According to r2SCAN+U, at 300 K with vibrations, orthorhombic Ba1 Cu3 O4 in Cmmm has an atomic volume at 300 K with phonon contributions (r2SCAN+U) of 15.16 A^3/atom. In experiments on it, the volume is 14.80 Å³/atom (diffraction).
According to DFT (r2SCAN), hexagonal In1 Pa1 in P-6m2 has a calculated density of 11.64 g/cm^3, a decomposition energy ΔEd (compound minus competing phases) of 49 meV atom⁻¹, a cohesive energy per atom of 4.47 eV atom⁻¹ and an electronic density of states at the Fermi level N(EF) of 1.37 per eV per atom.
At the r2SCAN, from the optical spectrum level, TaRu6Al5 in Cmmm shows a free-carrier plasma frequency ωp of 4.75 eV.
At the B3LYP level, tetragonal Be1 Ge2 Mg1 P4 in I-4 shows an enthalpy of formation of -0.4 eV atom⁻¹.
At the DFT (r2SCAN) level, tetragonal Ag2 Ga1 In1 S4 in I-4 shows a compression modulus of 63 GPa.
According to r2SCAN+rVV10, stannite-type Ag2ZnGeS4 has a compression modulus of 70 GPa.
At the DFT (r2SCAN) level, trigonal barium magnesium niobate (Ba3MgNb2O9) in P-3m1 shows an atomic volume of 14 A^3/atom. Experimentally, Ba3MgNb2O9 (P-3m1) has a volume of 13.65 Å³/atom (diffraction).
According to rev-vdW-DF2, rhombohedral N2 P2 Th3 in R-3m has an atomic volume of 21 A^3/atom.
At the r2SCAN, at 300 K with vibrations level, triclinic K1 Li3 O4 Pb1 in P-1 shows a r2SCAN volume at 300 K including vibrational effects of 12.60 A^3/atom. When K1 Li3 O4 Pb1 (P-1) is measured, the volume is 12.34 Å³/atom (diffraction).
According to DFT (r2SCAN), the (210) surface of MnNiSi2 in P21 has a surface energy γ of 1.7 J/m^2.
At the DFT (r2SCAN) level, the (40-3) surface of monoclinic Ge1 Mg3 N4 Sr1 in Cm (remark: may be polar) shows a surface energy γ of 1.4 J/m^2.
According to r2SCAN+rVV10, harmonic, orthorhombic K1 Na1 Pt1 Te2 in Cmc21 has a lowest phonon frequency at cell-doubling wave vectors from r2SCAN (negative values denote imaginary modes) of -15 cm-1, a highest zone-centre mode frequency from r²SCAN, neglecting LO–TO splitting of 190 cm-1, a r2SCAN frequency of the lowest optical mode at Γ (negative values denote imaginary frequencies) of -20 cm-1, an ω_max (r2SCAN) of 198 cm-1 and a r2SCAN imaginary soft-mode frequency (most negative value, 0 if none) of -20 cm-1.
According to TASK, rhombohedral Ag1 Al1 O4 Si1 in R3c has a theoretical TASK lowest direct band gap minus fundamental band gap of 0.00 eV.
At the DFT (r2SCAN) level, the (100) surface of cubic In4 Se4 Sn1 in Pa-3 shows a surface energy γ of 0.5 J/m^2.
At the DFT (r2SCAN) level, orthorhombic Er1 Ni1 Ru1 in Imma (remark: 4f moments left out) shows a magnetization M of 0.0 μB/atom.
At the a photodiode's simulation (drift-diffusion from r2SCAN and HSE06, with an input set by hand) level, barium tetragermanate-type BaSi4O9 in P321 (wavelength: 193, thickness: 2000, diameter: 50, bias: 3, gap: HSE06, bands: semilocal, hole mobility: 1.3) (remark: with an input set by hand) shows a quantum efficiency η at λ = 193 nm of 0.00 % and a bandwidth-efficiency product of 0.00 GHz.